DFT-PBE run on AlGaO3 (space group Cm), -2.4% equibiaxial strain in (100) finished: theoretical band gap = 3.5 eV [lab value: AlGaO3 (alloy, R-3c): band gap 6.45 eV (film, XPS energy-loss onset)]